First-principles data

LaIr2Si2 (space group P4/nmm) by DFT (r2SCAN) => formation energy per atom -1.1 eV/atom
Be2PoTe (space group I-42d) by r²SCAN+rVV10 => formation energy per atom -0.3 eV/atom
YOCl (space group P4/nmm) by HSE06+D3 => formation energy per atom -3.4 eV/atom; vs measured: formation enthalpy = -1020 kJ/mol (powder, 298 K, oxide melt drop solution calorimetry)
BaPr3Ni4 (space group P21/m) by DFT (r2SCAN) => formation energy per atom -0.1 eV/atom
Be(OH)2 (space group Cmc2_1) by r²SCAN+rVV10 => formation energy per atom -1.8 eV/atom; vs measured: Be(OH)2 (β, P212121): formation enthalpy = -905.8 kJ/mol (single crystal, 298.15 K, HF solution calorimetry)
fluorite ThO2 by DFT (r2SCAN) => formation energy per atom -4.2 eV/atom; vs measured: formation enthalpy = -292 kcal/mol (298 K)
Tl2Si4O9 (space group C2) by r²SCAN+rVV10 => formation energy per atom -2.6 eV/atom
BaZrRh5As2 (space group P4/mmm) by DFT-PBE => formation energy per atom -0.8 eV/atom
LiScHf2Ge2 (space group P-4m2) by DFT-PBE => formation energy per atom -0.5 eV/atom
Cs4IBr3 (space group P4/mmm) by r²SCAN+rVV10 => formation energy per atom -2.0 eV/atom
BiSbS3 (space group Pnma) by DFT (r2SCAN) => formation energy per atom -0.4 eV/atom
SbO(AsO4) (space group Pnma) by r²SCAN+rVV10 => formation energy per atom -1.4 eV/atom
KZnSb (space group P-6m2) by r²SCAN+rVV10 => formation energy per atom -0.5 eV/atom
BaCd2Sb2 (space group P-3m1) by r²SCAN+rVV10 => formation energy per atom -0.7 eV/atom
Ac2RuIn (space group Pmmn), spin-restricted by r²SCAN+rVV10 => formation energy per atom -0.3 eV/atom
Sc2AsI2 (space group R-3m) by optB86b-vdW => formation energy per atom -1.4 eV/atom